{"formula": "V3Mn8Al", "sg": "P3m1", "xc": "DFT (r2SCAN)", "volume [Å³ per atom]": 13.2}
{"formula": "Ag2 Li1 Rb1 Te2", "sg": "C2/m", "xc": "r2SCAN+rVV10", "volume [Å³ per atom]": 28.0}
{"formula": "silver pyrotungstate", "sg": "C2/m", "experimental value": "Ag2W2O7 (P-1): volume 13.88 Å³/atom (diffraction)", "xc": "DFT (r2SCAN)", "volume [Å³ per atom]": 15.9}
{"formula": "Lu1 O8 Rb1 Se2", "sg": "C2/m", "xc": "DFT (r2SCAN)", "volume [Å³ per atom]": 17.9}
{"formula": "Pt1 Rh1 V1", "sg": "Amm2", "xc": "DFT (r2SCAN)", "volume [Å³ per atom]": 14.0}
{"formula": "Rh3 W1", "sg": "P6_3/mmc", "experimental value": "volume 14.00 Å³/atom (diffraction)", "xc": "DFT (r2SCAN)", "volume [Å³ per atom]": 14.0}
{"formula": "Al1 Mn1 Ru1 Ta1", "sg": "P4mm", "xc": "DFT (r2SCAN)", "volume [Å³ per atom]": 14.4}
{"formula": "Ta6SnSb", "sg": "Pm-3", "xc": "DFT (r2SCAN)", "volume [Å³ per atom]": 18.4}
{"formula": "Al1 Hf3 Pt12", "sg": "P4/mmm", "xc": "DFT (r2SCAN)", "volume [Å³ per atom]": 15.8}
{"formula": "Ca1 Ni3 Si2", "sg": "C2/m", "xc": "DFT (r2SCAN)", "volume [Å³ per atom]": 14.6}
{"formula": "Al1 Pd4", "sg": "P2_13", "xc": "DFT (r2SCAN)", "volume [Å³ per atom]": 14.7}
{"formula": "Ce2 O2 Sn1", "sg": "I4/mmm", "xc": "DFT (r2SCAN)", "volume [Å³ per atom]": 21.5}
{"formula": "CsCl-type YPd", "xc": "DFT (r2SCAN)", "volume [Å³ per atom]": 21.4}
{"formula": "Al8 Au4 Ba1 Si1", "sg": "I4/mmm", "xc": "DFT (r2SCAN)", "volume [Å³ per atom]": 19.3}
{"formula": "Bi1 N3 Sc4", "sg": "P6_3/mmc", "xc": "DFT (r2SCAN)", "volume [Å³ per atom]": 14.4}
{"formula": "In3Ta3O6(BO3)2", "sg": "P-62m", "xc": "DFT (r2SCAN)", "volume [Å³ per atom]": 13.4}